In the lab, BiCrO3 (C2/c) shows a volume of 11.77 Å³/atom (50 K, diffraction). According to HSE06, BiCrO3 [Pnma] has a cell volume per atom of 11.5 Å^3/atom.

At the r2SCAN level, Na3Sc2IrO6 [C2/m] shows a cell volume per atom of 11.3 Å^3/atom.

Experiment gives Sr2Bi (I4/mmm) a volume of 36.98 Å³/atom (diffraction). At the rev-vdW-DF2 level, Sr2Bi [I4/mmm] shows a cell volume per atom of 38.5 Å^3/atom.

In the lab, TaMoN (P4/nmm) shows a volume of 12.34 Å³/atom (diffraction). According to r2SCAN, TaMoN [P4/nmm] has a cell volume per atom of 12.3 Å^3/atom.

According to r2SCAN, Ti2NbSi [Cmcm] has a cell volume per atom of 16.3 Å^3/atom.

According to r2SCAN, TiVB$_2$ [Amm2] has a cell volume per atom of 9.7 Å^3/atom.

According to r2SCAN+rVV10, RbAg$_2$Cl$_3$ [Cmcm] has a cell volume per atom of 27.8 Å^3/atom.

At the r2SCAN+U+rVV10 level, Fe$_{21}$O$_{23}$ [P1] shows a cell volume per atom of 10.3 Å^3/atom.

According to r2SCAN+rVV10, PbSiTe3 [P-31m] has a cell volume per atom of 32.3 Å^3/atom.

According to r2SCAN+rVV10, Cd$_3$MnTe$_4$ [Pmm2] has a cell volume per atom of 33.6 Å^3/atom.

At the r2SCAN+rVV10 level, Ca$_2$SnCl$_6$ [P$\bar{3}$1m] shows a cell volume per atom of 28.1 Å^3/atom.

At the r2SCAN level, CaAu$_3$Ga$_2$ [Pnma] (no spin) shows a cell volume per atom of 20.0 Å^3/atom.